formula & space group & theory & remark & formation enthalpy [eV per atom] & experimental value \\
\hline
PdPt7Ge4Si4 & No. 8 & GGA-PBEsol & doubtful: it includes the strain energy of another functional's geometry & -0.62 & - \\
Ca2HfZrS6 & No. 26 & MACE-MPA-0 (machine-learned potential) & - & -1.74 & - \\
Si5C2Ge3 & No. 8 & DFT-LDA & doubtful: it includes the strain energy of another functional's geometry & 0.24 & - \\
NaLiVBiO6 & No. 146 & GGA-PBEsol & - & -1.72 & - \\
Al4AsPSb2 & Pm & PW91 & - & -0.37 & - \\
InCu3O2 & No. 166 & GGA-PBE & doubtful: it includes the strain energy of another functional's geometry & -0.44 & - \\
α-stannous sulfide & - & revPBE & doubtful: it includes the strain energy of another functional's geometry & -0.39 & formation enthalpy -100 kJ/mol \\
Rb4PdPtCl8 & No. 139 & GGA-PBE & doubtful: it includes the strain energy of another functional's geometry & -1.41 & - \\